Simulation summary

1. In3GaTe3Se [Immm], +2.4% uniaxial strain along [100], other dimensions held: LDA DOS within ~0.2 eV of E_F 0.435 states/eV per atom
2. VMoS2Se2 [P-6m2, hexagonal], +0.8% biaxial strain in the (0001) plane: PBE+D3(BJ) magnetization M 0.1 μB/atom
3. ScGaO3 [C2/m], -3% uniaxial strain along [100]: PBE (remark: doubtful) hole eff. mass (directional harmonic avg.) 1.288 mₑ
4. FeNiB [Amm2, orthorhombic], +1.5% uniaxial strain along [001], other dimensions held: PBE magnetization M 0.7 μB/atom
5. TaMoS4 [Cm, monoclinic]: PBE+D3(BJ) cell volume per atom 18 Å3/atom
6. ordered Al0.5In0.5N [P-4m2, tetragonal], on the lattice of AlGaN2: r2SCAN CBM effective mass 0.24 mₑ
7. LuGaO3 [P6_3/mmc, hexagonal], +1% biaxial strain in the (0001) plane, other dimensions held: PBEsol+D3(BJ) strain-induced change in total energy 2.907 meV per atom, mean in-plane stress σ_∥ (positive = tensile) 3.857 GPa
8. ordered BaZr0.5Ti0.5O3 [Amm2, orthorhombic], +1% uniaxial strain along [100], other dimensions held: PBE average distance from each atom to its closest neighbor 2.149 Å, shortest Ti–neighbor distance in the first coordination shell 1.840 Å, distance from Ti to its farthest first-shell neighbor 1.994 Å
9. ordered ZnAl1.5In0.5Se4 [C2, monoclinic]: PET-MAD-S 1.6 (machine-learned potential) (remark: without LO-TO splitting) highest optical phonon frequency at Γ 380 cm^-1
10. V3B4 [Immm, orthorhombic], -2% biaxial strain in the (010) plane: LDA DOS within ~0.2 eV of E_F 0.412 states/eV per atom
11. Ga3N2As [P3m1, trigonal], on the lattice of Ga3N2P: TPSS (remark: doubtful) DOS within ~0.4 eV of E_F 0.115 states/eV per atom
12. NbWAl6 [P4/mmm, tetragonal]: PBEsol ρ 5.966 g/cc, average distance from each atom to its closest neighbor 2.697 Å, cell length a 3.815 Å, cell parameter along the c axis 8.390 Å, mean distance between the niobium site and the 12 closest atoms 2.807 Å
13. ZrCuSi2 [P4/nmm, tetragonal], -1% biaxial strain in the (001) plane: AM05 DOS within ~0.2 eV of E_F 0.396 states/eV per atom, strain-induced change in total energy 2.510 meV per atom, mean in-plane stress σ_∥ (positive = tensile) -2.618 GPa
14. Ga2AlN3 [P3m1, trigonal], +4.5% shear strain between [1-100] and [0001]: LDA hole eff. mass (directional harmonic avg.) 0.464 mₑ
15. CSi7 [I-42m]: PBE CBM effective mass 0.29 mₑ
16. ordered Sn0.5Ge0.5Se [R-3m, rhombohedral], +1.5% uniaxial strain along [1-100], other dimensions held: PBE strain-induced change in total energy 1.551 meV per atom, uniaxial stress (tension positive) 1.387 GPa
17. Sr2HfRuO6 [I4/m, tetragonal]: PBEsol DOS within ~0.2 eV of E_F 0.268 states/eV per atom, spin polarization ratio near the Fermi energy -91.89 %, largest on-site spin moment 1.381 Bohr magnetons
18. ordered Na0.5Li0.5IrO2 [P2/m, monoclinic], +2.4% biaxial strain in the (010) plane, other dimensions held: PBE average distance from each atom to its closest neighbor 2.180 Å, shortest Ir–neighbor distance in the first coordination shell 2.095 Å, distance from Ir to its farthest first-shell neighbor 2.124 Å
19. TiN, +1% uniaxial strain along [111]: LDA DOS within ~0.2 eV of E_F 0.425 states/eV per atom, mean carrier speed at the Fermi energy 6.992 10⁵ m/s
20. ordered NiP0.5As0.5 [Amm2, orthorhombic]: PBEsol E_f -0.4 eV per atom
21. Ge2Bi2Te5 [Cm, monoclinic]: PBE E_f -0.1 eV per atom [measured: Ge2Bi2Te5 (P-3m1): formation enthalpy = -210 kJ/mol (powder, 298 K, EMF of concentration cells)]
22. TiBr2, two-dimensional crystal, -1.2% uniaxial strain along a shortest lattice vector: HSE06 electron affinity (EA) 4.0 eV
23. AlIn2Ga3As6 [P31m, trigonal], +3% shear strain between [11-20] and [0001]: PBEsol average distance from each atom to its closest neighbor 2.475 Å, shortest Ga–neighbor distance in the first coordination shell 2.458 Å, distance from Ga to its farthest first-shell neighbor 2.499 Å
24. Th2CeO6 [Immm], +1.6% uniaxial strain along [001]: PBEsol strain-induced change in total energy 2.321 meV per atom, uniaxial stress (tension positive) 3.284 GPa
25. HfSi2 [P6422]: PBE bulk modulus B 138 GPa
26. Bi2PbZrO6 [Pmm2]: SCAN theoretical smallest direct gap 1.292 eV
27. InAgCu2 [P-3m1]: PBEsol elastic stiffness constant C33 181.1 GPa, elastic stiffness constant C44 42.91 GPa, orientationally averaged unscreened plasma frequency 8.107 eV, unscreened plasma energy in the basal plane 8.259 eV, intraband plasma energy for polarisation parallel to the c axis 7.793 eV, directionally averaged resistivity–mean free path product 8.421 10⁻¹⁶ Ω m²
28. CoPdB [Fmmm, orthorhombic]: PET-OMat-S (machine-learned potential) lowest optical phonon frequency at Γ (imaginary shown as negative) -170.4 cm^-1
29. ordered Sn0.25Ge0.75S [Pm, monoclinic]: LAK (remark: doubtful: it includes the strain energy of another functional's geometry) E_f -0.3 eV per atom
30. CaZn3O4 [Amm2, orthorhombic]: MACE-MPA-0 (machine-learned potential) (remark: without LO-TO splitting) highest optical phonon frequency at Γ 504 cm^-1
31. ZrTiV2Si4 [Pmmm]: PET-MAD-S 1.6 (machine-learned potential) (remark: without LO-TO splitting) highest optical phonon frequency at Γ 372 cm^-1
32. SnGeSi2N4 [I-4]: MACE-MPA-0 (machine-learned potential) (remark: doubtful: it relaxed to a cell whose proportions differ from the given one's by over 8%) cell volume per atom 13 Å3/atom